Computed values

ordered MgHf$_{0.5}$Zr$_{0.5}$O$_3$ (space group P4/mmm) by DFT (PBE) -> theoretical band gap 0.75 eV
Cu$_3$Pd$_5$ (space group I4/mmm), at the lattice parameters of Cu$_3$Ni$_5$ by DFT (PBE) -> density of states within about 0.2 eV of the Fermi level 0.605 states/eV per atom
CoF$_4$Na (space group Pbcn) by PBE+U -> lattice constant a 5.024 Å, lattice constant b 5.666 Å, lattice constant c 10.95 Å; vs experiment: a = 4.965, b = 5.516, c = 10.8 Å (Guinier X-ray powder diffraction, on the paper's own axes)
hexagonal nickel(II) telluride by DFT-LDA -> volume 17.6 Å³/atom; vs experiment: volume 18.15 Å³/atom (diffraction)
WO3 (space group Cmcm) by r2SCAN meta-GGA -> volume 14.0 Å³/atom; vs experiment: WO3 (P21/c): volume 13.24 Å³/atom (diffraction)
ordered Ca$_3$Sn$_{0.5}$Ge$_{0.5}$O (space group I4/mmm) by DFT (PBEsol) -> volume 21.1 Å³/atom
cadmium aluminate (space group I$\bar{4}$), under an applied pressure of 4 GPa by PBE+D3(BJ) -> mean electron mass 0.37 m_e
Ba2YNbO6 (space group Fm-3m) by DFT (PBE) -> volume 15.4 Å³/atom; vs experiment: volume 14.99 Å³/atom (diffraction)
Hf3NbO8 (space group Cmmm) by SCAN (remark: doubtful: it includes the strain energy of another functional's geometry) -> energy of formation -3.48 eV/atom
ordered InP$_{0.5}$As$_{0.5}$ (space group P$\bar{4}$m2), ε = +2% along [001], all other strain components zero by DFT (PBEsol) -> mean distance to the nearest neighbour 2.592 Å, shortest distance from P to its first shell of neighbours 2.577 Å, longest distance from P to its first shell of neighbours 2.577 Å
O$_6$SW (space group P6/mmm) by PET-OMat-S (machine-learned potential) (remark: without LO-TO splitting) -> top optical phonon 1080 cm-1
ordered Mg$_{0.5}$Zn$_{0.5}$O (space group Pmmn), +2% (010) biaxial strain by DFT (PBEsol) -> lattice constant a 3.068 Å, lattice constant b 4.168 Å, lattice constant c 6.107 Å, density 5.174 g/cm³, mean distance to the nearest neighbour 2.084 Å, shortest distance from Zn to its first shell of neighbours 2.084 Å
PdPtSi$_2$Ti$_2$ (space group Pmn2$_1$), +1.2% strain applied along the [001] axis by DFT (PBE) -> volume 15.0 Å³/atom
SiSn (space group Cm) by MS2 -> density of states at the Fermi level 0.410 states/eV per atom
Co3Au (space group Pm-3m) by DFT (PBE) -> theoretical band gap 0.00 eV
WTi2V2C5 (space group R3m), +0.8% biaxial strain in the (0001) plane by DFT (PBE) -> lattice constant a 3.045 Å, lattice constant c 36.88 Å, density 7.428 g/cm³, mean distance to the nearest neighbour 2.135 Å, shortest distance from C to its first shell of neighbours 2.082 Å, longest distance from C to its first shell of neighbours 2.183 Å